First-principles data

Formula, Space group, Case, lab value, Theory, Remark, Result
monoclinic CrRhSe4, #12, -, -, r²SCAN+rVV10, -, exfoliation energy per unit area 30.1 meV/Å^2; E_exf per atom 110 meV per atom; exfoliation energy without layer relaxation 39.1 meV/Å^2; monolayer DOS at E_F 0.62 per eV per atom; monolayer WF 5.82 eV
monoclinic CuMn(PO4)2(011) surface, #11, "top layer O, then Cu and O", -, r2SCAN meta-GGA, -, energy of occupied surface states above the valence band maximum 0.13 eV; direction-averaged surface stress (tensile positive) -0.9 N/m
Lu0.5Sc1.5Si2O7, C2/m, random alloy, -, r2SCAN meta-GGA, -, average first-neighbour Lu–O interatomic distance 2.21 angstrom; average first-neighbour Sc–O interatomic distance 2.13 angstrom
rhombohedral GaAl(BO3)2(01-12) surface, #148, "top layer half a layer of B2O2, then 2 O", -, r2SCAN meta-GGA, -, surface energy 1.31 J m-2
pyrochlore La2Sn2O7, -, -, formation enthalpy -3091 kJ/mol (drop solution calorimetry with the oxides' enthalpies), r2SCAN meta-GGA, -, E_form -2.81 eV atom⁻¹
olivine-type Ca2GeO4(100) surface, -, "top layer Ca, then 2 O, from the bulk band edges", -, HSE06 hybrid DFT, -, ionisation energy 5.64 eV
orthorhombic La2Pt3Ge(001) surface, #25, "top layer Pt, then Ge", -, r2SCAN meta-GGA, -, vacuum work function 4.59 eV
monoclinic HfO2, #14, S_O-F_O, -, HSE06 hybrid DFT, a level of F_O–S_O may be missing, spin magnetic moment in the +3 charge state 0 μB; spin magnetic moment in the +1 charge state 0 μB; spin magnetic moment in the -1 charge state 0 μB